Simulation summary

| compound | space group | case | functional | remark | result | observed |
|---|---|---|---|---|---|---|
| As2SeS | P21, #4 | - | r²SCAN+rVV10 | - | atomic volume 26 A^3/atom | - |
| LaPdHg2 | Cmcm, #63 | - | PBE | - | ρ 11.29 g/cc; energy relative to competing phases -35 meV/atom; energy of cohesion 2.68 eV atom⁻¹; total DOS at the Fermi energy 0.45 per eV per atom | - |
| PdCu2Au2 | I4/mmm, #139 | - | r2SCAN | - | E_form -0.1 eV atom⁻¹ | - |
| RbLuTiO4 | P21/m, #11 | - | PBE | - | total magnetic moment per atom 0.0 μB per atom | - |
| CsCoO2 | Cmce | - | r²SCAN+rVV10 | - | ρ 5.05 g/cc; energy relative to competing phases -18 meV/atom; energy of cohesion 4.36 eV atom⁻¹ | - |
| Ti5Sb2S3 | R-3m, #166 | - | PBE | - | E_form -1.0 eV atom⁻¹ | - |
| GdPd5PtBi | P4/mmm, #123 | - | r2SCAN | - | G-modulus 51 GPa; elastic modulus 137 GPa | - |
| CuAuF6 | R-3, #148 | - | r2SCAN | - | theoretical energy gap 0.3 eV | - |
| Sr2Cu3O5 | Cmmm, #65 | - | r2SCAN | - | largest local moment 0.50 μ_B; magnetic polarization J 0.00 T | - |
| Cs2NaLiSe4 | I-42m, #121 | - | r2SCAN | - | ρ 3.64 g/cc; energy relative to competing phases 124 meV/atom; energy of cohesion 2.77 eV atom⁻¹ | - |
| boric oxide (B2O3) | Cc, #9 | - | r2SCAN | - | atomic volume 12 A^3/atom | B2O3 (P3121): volume = 9.05 Å³/atom (diffraction) |
| lithium fluorosilicate (Li2SiF6) | P321, #150 | - | HSE06 | - | theoretical minimum direct band gap 11.03 eV | - |
| Ca2ZnGe | Fm-3m, #225 | - | r2SCAN | - | theoretical energy gap 0.0 eV | - |
| CoZn | Fd-3m | - | r2SCAN | - | total magnetic moment per atom 0.0 μB per atom | - |
| Zr2Fe3Si | R-3m, #166 | - | r2SCAN | - | E_form -0.4 eV atom⁻¹ | - |
| InOF | Pbcm | - | HSE06 | - | theoretical minimum direct band gap 2.76 eV | - |
| thallium(I) orthoborate (Tl3BO3) | P63/m, #176 | - | r²SCAN+rVV10 | - | ρ 8.26 g/cc; energy relative to competing phases -38 meV/atom; energy of cohesion 4.59 eV atom⁻¹ | - |
| Ca2Mn5Ga3 | I4/mmm, #139 | - | r2SCAN | the magnetic order is undecided | total magnetic moment per atom 1.2 μB per atom | - |
| SrPt2Si2 | P4/nmm, #129 | spin polarization neglected | r2SCAN | - | compression modulus 126 GPa | - |
| Hf2CCl2 | P-3m1, #164 | - | r²SCAN+rVV10 | - | atomic volume 18 A^3/atom | - |
| MnNi4P | Cmcm, #63 | - | r2SCAN | - | E_form -0.3 eV atom⁻¹ | - |
| Sr2Pt9Au8 | R-3m, #166 | - | r2SCAN | - | E_form -0.3 eV atom⁻¹ | - |
| KAuSe2 | P4/mbm, #127 | - | optB86b-vdW | - | E_form -0.6 eV atom⁻¹ | - |
| Re2IrGa | Cmcm | - | r2SCAN | - | total magnetic moment per atom 0.0 μB per atom | - |
| cadmium silicon diphosphide (CdSiP2) | I-42d, #122 | - | r2SCAN | - | ρ 3.97 g/cc; energy relative to competing phases -114 meV/atom; energy of cohesion 3.42 eV atom⁻¹ | density = 4 g/cm³ (chalcopyrite) |
| NdMo2Si2C | P4/mmm, #123 | spin polarization neglected | PBE | - | G-modulus 94 GPa; elastic modulus 239 GPa | - |
| NH4PCl4 | C2/m, #12 | - | r²SCAN+D4 | - | theoretical energy gap 3.5 eV | - |
| Cs3Nb4S8 | P-6 | - | r2SCAN | - | atomic volume 24 A^3/atom | - |
| LiNi2MnO4 | Cmce, #64 | - | r²SCAN+U | - | E_form -1.7 eV atom⁻¹ | - |
| Be2CoMnO4 | Pc, #7 | - | r²SCAN+U | - | maximum altermagnetic splitting ΔE_max 0.13 eV; average AM spin splitting 0.025 eV; energy of the lowest non-altermagnetic order relative to the lowest altermagnetic order 7.5 meV per magnetic atom | - |
| LuPdBe | P63/mmc, #194 | - | r2SCAN | - | ρ 9.38 g/cc; energy relative to competing phases 118 meV/atom; energy of cohesion 4.64 eV atom⁻¹; total DOS at the Fermi energy 0.57 per eV per atom | - |
| dilithium molybdate (Li2MoO4) | I4/mmm, #139 | - | r2SCAN | - | ρ 2.46 g/cc; energy relative to competing phases 162 meV/atom; energy of cohesion 5.04 eV atom⁻¹ | Li2MoO4 (R-3): density = 3.03 g/cm³ (single crystal) |